Computed values

crystal & symmetry & system & theory & remark & result & lab value \\
\hline
MgZnCdS2Se & Cc & - & SCAN & - & median of the optical transition energies 6.473 eV & - \\
Ta4GaB & P4/mcc & (110) surface, 8.5 Å thick film & r2SCAN & - & average nearest-neighbor distance ⟨d_NN⟩ 2.405 Å; geometric slab thickness excluding atomic radii 7.684 Å; minimum nearest-neighbour distance 2.360 Å & - \\
Pd2Se3 & R-3c & S_{Se} center, substitution level 1/24 & MACE-MPA-0 (machine-learned potential) & - & energy of substitution 0.20 eV & - \\
FePt5 & P-62m & (10-10) surface, 16.5 Å thick film & HSE06 & - & calculated electronic band gap 0.00 eV & - \\
BaSrPtO3 & C2/m & (100) surface, 19.4 Å thick film & HSE06 & - & specific surface energy 0.55 J/m² & - \\
ZrTiMoCu & F-43m & Cr substituting for Ti, 1 in 8 & r2SCAN & doubtful & energy of substitution 1.14 eV & - \\
SrCaMgAsSb & Cmc21 & (110) surface, 8.7 Å thick film & vdW-DF3-opt2 & - & VBM depth below vacuum 3.38 eV & - \\
FeRhCoGa & F-43m & (110) surface, 4.1 Å thick film & r2SCAN & - & vacuum work function 4.55 eV & - \\
HgBr2 & P-3m1 & atomically thin sheet, 3L & r²SCAN+rVV10 & - & VBM depth below vacuum 7.28 eV & - \\
W2STe3 & Pm & Sb substituting for W (site 2 of 4), 12.5% Sb & r²SCAN+D3(BJ) & - & near-Fermi-level density of states (DOS, window half-width ≈ 0.4 eV) 0.322 states/eV per atom & - \\
ZrRh5P & P4/mmm & neutral H_{i} center, 28-atom host supercell, chemical potentials taken from the elemental phases & r2SCAN & - & formation energy -0.21 eV & - \\
Nb3C2 & R-3c & - & PBEsol & - & near-Fermi-level density of states (DOS, window half-width ≈ 0.4 eV) 0.439 states/eV per atom & - \\
NbVMo3 & C2/c & Ti substituting for Mo (next to 7 Mo, 6 Nb and 1 V), 1 in 18 & r²SCAN+rVV10 & - & near-Fermi-level density of states (DOS, window half-width ≈ 0.4 eV) 0.698 states/eV per atom & - \\
CoPtNi2 & I-4m2 & - & EAM (force field) & - & lowest zone-center optical phonon frequency (negative if imaginary) 147.5 cm^-1 & - \\
CaNbB4 & P6/mmm & (11-20) surface, 6.2 Å thick film & SevenNet-l3i5 (machine-learned potential) & - & specific surface energy 1.75 J/m² & - \\
VIrCoGa & F-43m & Pt_{Co} center, substitution level 1/8 & r2SCAN & - & energy of substitution 0.27 eV & - \\
IrCo4Al5 & P4/mmm & (101) surface, 11.2 Å film & r2SCAN & - & average nearest-neighbor distance ⟨d_NN⟩ 2.447 Å; geometric slab thickness excluding atomic radii 10.69 Å; minimum nearest-neighbour distance 2.377 Å & - \\
Sb2Se3 & C2/m & - & r²SCAN+D3(BJ) & - & volume per atom 27.0 Å3/atom & Sb2Se3 (Pnma): volume = 26.92 Å³/atom (diffraction) \\
rhombohedral BiAlO3 & - & Cd_{Bi} center, substitution level 1/8 & r2SCAN & - & calculated width of the largest electronic gap close to E_F 3.661 eV & - \\
ordered Ba3.5Sr0.5PbTe5 & Amm2 & - & HSE06 & - & volume per atom 41.4 Å3/atom & - \\
Ti4Ru3Cu & Pmmm & Ta_{Ti} center (next to 4 Cu and 4 Ru), substitution level 1/16 & PBEsol & - & near-Fermi-level density of states (DOS, window half-width ≈ 0.4 eV) 0.585 states/eV per atom & - \\
Pd5Sn & Cmmm & neutral V_{Pd} center (site 1 of 3), Pd-rich environment, 36 atoms per supercell & rev-vdW-DF2 & doubtful: it includes the strain energy of another functional's geometry & formation energy 0.65 eV & - \\
TiW4 & I4/m & (110) surface, 5.0 Å thick film & MS-PBEl & - & vacuum work function 4.04 eV & - \\
Pd3Si & I-4 & - & r2SCAN & - & lattice parameter a 9.812 Å; lattice parameter c 4.756 Å & - \\